Calculated properties

Within SevenNet-l3i5+D3(BJ) (machine-learned potential), triclinic C10H10O4S2 (No. 2) (at 8 GPa) is found to have a volume of 7.5 Å3/atom. Experiment gives C10H10O4S2 (P-1) at ambient pressure a volume of 10.29 Å³/atom (296 K, diffraction).
Within LDA, tetragonal Nb2MoRu (No. 123) is found to have a volume of 15.5 Å3/atom.
Within PET-OMat-S (machine-learned potential), Cs2MnF5 (P4/mmm) (remark: not the ground state) is found to have a volume of 22.9 Å3/atom.
trigonal Al5InP2As4 (No. 156) was studied in WC, where its volume equals 22.9 Å3/atom.
Within rev-vdW-DF2, CoTeBr (P3m1) is found to have a bulk modulus B0 of 33 GPa.
Within r2SCAN+D3(BJ), trigonal elemental selenium is found to have a c of 5.020 angstrom, a ρ of 4.853 g/cc, a ⟨dNN⟩ of 2.383 angstrom, a d_min(Se–first shell) of 2.383 angstrom and a distance from selenium to the furthest atom in its first coordination sphere of 2.383 angstrom. When Se (P3121) is measured, a = 4.364, c = 4.959 Å (trigonal A8, 298 K) and the density is 4.8 g/cm³ (hexagonal-rhombohedral, gray).
cubic NaPb4Ta3O12 (No. 229) was studied in GGA-PBEsol (remark: without LO-TO splitting), where its highest optical phonon frequency at Γ equals 845 1/cm.
Within GGA-PBEsol, triclinic ordered Mg0.4Cd0.4Zn0.2S (No. 1) (P1 order with 60% unlike pairs) is found to have a volume of 22.7 Å3/atom.
Within HSE06+D3(BJ), trigonal Ti2NbS3Te3 (No. 156) (on the lattice of Hf2NbS3Te3) is found to have a computed energy band gap of 0.00 eV.
Within r²SCAN, B19 TiAu (+0.75% uniaxial strain along [010]) is found to have a distance from gold to the furthest atom in its first coordination sphere of 3.006 angstrom and an average Poisson strain of -0.240 %.
fcc nickel (-1.5% uniaxial strain along [111]) was studied in GGA-PBEsol, where its computed energy band gap equals 0.00 eV. Measurements on unstrained Ni (Fm-3m) find a band gap of 0 eV (a metal, no gap).
Within LDA, Zn3Sn2Se2Te3 (C2/m) is found to have a density of states within about 0.2 eV of the Fermi energy of 0.242 states/eV per atom.